Q: What does DFT-HSE06 give for BaPbHf2O6 (space group Imm2)?
A: The calculated Eg is 4.9 eV.

Q: What does DD-r²SCANH with spin-orbit coupling give for Sb2O3 (space group Pnma)?
A: The calculated Eg is 4.9 eV.
Experiment gives Sb2O3 (Fd-3m) an optical gap of 4.0 eV (roughly, for indirect transitions, at an unstated temperature, by optical measurements).

Task: estimate the DFT-HSE06 result for TlRb2I3 (space group #164).
Answer: calculated Eg 3.8 eV

Task: estimate the HSE06+D3 result for perovskite MgKH3.
Answer: calculated Eg 3.8 eV

Q: What does DFT-r2SCAN give for AlGaO3 (space group #160)?
A: The calculated Eg is 3.8 eV.
When AlGaO3 (alloy, R-3c) is measured, the band gap is 6.45 eV (film, XPS energy-loss onset).

Q: What does DFT-HSE06 give for CdCu2O2 (space group #21)?
A: The calculated Eg is 1.0 eV.

Task: estimate the DFT-PBE result for Ni6Si2B (space group #189).
Answer: calculated Eg 0.0 eV

Q: What does DFT-r2SCAN give for Pd9SrSi2P3 (space group #194)?
A: The calculated Eg is 0.0 eV.

Task: estimate the DFT-HSE06 result for Y2CaTe2Br4 (space group #12).
Answer: calculated Eg 2.6 eV

Task: estimate the DFT-HSE06 result for Rb5BrF4 (space group #166).
Answer: calculated Eg 5.0 eV

Q: What does DFT-HSE06 give for CdB21N21 (space group #143)?
A: The calculated Eg is 4.1 eV.

Task: estimate the DD-r²SCANH with spin-orbit coupling result for Tl4BSe3Cl (space group #160).
Answer: calculated Eg 2.0 eV

Q: What does DFT-HSE06 give for Si2P6O3F2 (space group #3)?
A: The calculated Eg is 1.4 eV.

Q: What does DFT-HSE06 give for NH4LaS2O8 (space group #11)?
A: The calculated Eg is 7.5 eV.

Task: estimate the DFT-PBEsol result for AlCaGe (space group #186).
Answer: calculated Eg 0.0 eV

Q: What does DFT-HSE06 give for BiAsO4 (space group #141)?
A: The calculated Eg is 4.7 eV.

Task: estimate the DFT-HSE06 result for layered α-AlLiO2.
Answer: calculated Eg 8.4 eV

Q: What does GW (G₀W₀@r²SCAN) give for Na4SrAs2 (space group R-3m) (start: r²SCAN)?
A: The calculated Eg is 1.6 eV.

Task: estimate the r²SCAN+rVV10 result for Sc2PS (space group #166).
Answer: calculated Eg 0.0 eV

Task: estimate the DD-r²SCANH with spin-orbit coupling result for InSe (space group #166).
Answer: calculated Eg 1.4 eV
In experiments on InSe (phase not stated), the band gap is 1.2 eV (direct, bulk).

Q: What does DFT-r2SCAN give for NaCuCO3 (space group P21/m)?
A: The calculated Eg is 2.1 eV.

Task: estimate the DFT-r2SCAN result for NiYBC (space group #129).
Answer: calculated Eg 0.0 eV
As measured, it has a band gap of 0 eV (a metal, no gap).

Q: What does DFT-r2SCAN give for CuInMoO5 (space group C2)?
A: The calculated Eg is 1.2 eV.

Q: What does DFT-HSE06 give for K2Ti2O5 (space group C2/m)?
A: The calculated Eg is 5.0 eV.